First-principles data

Formula & Space group & Method & Remark & Result & experiment \\
\hline
tetragonal Na2FeF6 & I4/mmm & DFT-HSE06 & - & calculated E_g (direct) 1.81 eV & - \\
cubic SrNi3Ti4O12 & Im-3 & DFT-HSE06 & - & calculated E_g (direct) 3.06 eV & - \\
NaAg2(HF2)F2 & Fmm2 & DFT-HSE06 & - & calculated E_g (direct) 3.51 eV; calculated band gap with SOC 2.53 eV & - \\
BeP2 & C2/c & DFT-HSE06 & - & calculated E_g (direct) 1.65 eV; calculated band gap with SOC 1.53 eV & - \\
wurtz-stannite Li2CdSnS4 & - & DFT-HSE06 & - & calculated E_g (direct) 3.07 eV; calculated band gap with SOC 3.05 eV; calculated smallest direct gap including spin–orbit coupling (SOC) 3.05 eV & band gap 3.26 eV (orthorhombic), band gap 3.26 eV (powder, diffuse reflectance) \\
orthorhombic BiMo2F11 & Ibam & DFT-HSE06 & - & calculated E_g (direct) 2.87 eV & - \\
monoclinic ErTaO4 & C2/c & DFT-r2SCAN & 4f levels left out & calculated E_g (direct) 4.82 eV; calculated band gap with SOC 4.62 eV; calculated smallest direct gap including spin–orbit coupling (SOC) 4.78 eV & - \\
triclinic C8H20Br2CoO6 & P-1 & r2SCAN+rVV10 & - & calculated E_g (direct) 1.83 eV & - \\
orthorhombic K2SrCdSb2 & Pmc2_1 & DFT-HSE06 & - & calculated E_g (direct) 0.90 eV; calculated band gap with SOC 0.72 eV; calculated smallest direct gap including spin–orbit coupling (SOC) 0.72 eV & - \\
monoclinic CdTa(BF4)F6 & P2_1/c & DFT-HSE06 & - & calculated E_g (direct) 8.32 eV; calculated band gap with SOC 8.24 eV; calculated smallest direct gap including spin–orbit coupling (SOC) 8.24 eV & - \\
trigonal BaPtIrO6 & P312 & DFT-HSE06 & - & calculated E_g (direct) 1.51 eV & - \\
rhombohedral Cs4BaF6 & R-3c & DFT-HSE06 & - & calculated E_g (direct) 7.48 eV; calculated band gap with SOC 7.44 eV & - \\
C8H15NO6 & P21 & DFT-HSE06 & - & calculated E_g (direct) 6.40 eV; calculated band gap with SOC 6.37 eV & - \\
triclinic RbCdGeP2 & P-1 & DFT-HSE06 & - & calculated E_g (direct) 1.81 eV; calculated band gap with SOC 1.64 eV & - \\
tetragonal K2LiSbS4 & I-42m & r2SCAN+rVV10 & - & calculated E_g (direct) 2.77 eV; calculated band gap with SOC 2.76 eV & - \\
C11H16Cl2HgN4 & P-1 & r2SCAN+rVV10 & - & calculated E_g (direct) 3.84 eV; calculated band gap with SOC 3.81 eV & - \\
monoclinic BaNdReN4 & P2_1/m & DFT-HSE06 & 4f levels left out & calculated E_g (direct) 3.17 eV; calculated band gap with SOC 3.13 eV; calculated smallest direct gap including spin–orbit coupling (SOC) 3.15 eV & - \\
monoclinic LaBi3Te6 & P2_1/m & DFT-HSE06 & - & calculated E_g (direct) 1.13 eV; calculated band gap with SOC 0.21 eV; calculated smallest direct gap including spin–orbit coupling (SOC) 0.39 eV & - \\
rhombohedral KTlSr2Cl6 & R3 & r2SCAN+rVV10 & - & calculated E_g (direct) 4.83 eV; calculated band gap with SOC 4.54 eV & - \\
monoclinic RbTl2UCl8 & P2/m & r2SCAN+rVV10 & - & calculated E_g (direct) 1.22 eV; calculated band gap with SOC 1.09 eV & - \\
AgCoF3 & R-3c & GW (G0W0@r2SCAN) & - & calculated E_g (direct) 3.30 eV; calculated band gap with SOC 3.24 eV; quasiparticle weight at the valence band maximum 0.72; renormalisation factor Z at the conduction-band minimum 0.84 & - \\
monoclinic Li5AgSe3 & C2/c & DFT-r2SCAN & - & calculated E_g (direct) 2.34 eV & - \\
rhombohedral Pb4ScSb3O13 & R3m & DFT-HSE06 & - & calculated E_g (direct) 3.13 eV; calculated band gap with SOC 2.31 eV; calculated smallest direct gap including spin–orbit coupling (SOC) 3.00 eV & - \\
SrHfO3 & R-3 & DFT-HSE06 & - & calculated E_g (direct) 6.25 eV; calculated band gap with SOC 6.17 eV; calculated smallest direct gap including spin–orbit coupling (SOC) 6.24 eV & SrHfO3 (Pnma): band gap 6.1 eV (film, spectroscopic ellipsometry); SrHfO3 (cubic perovskite, Pm-3m): band gap 6.1 eV \\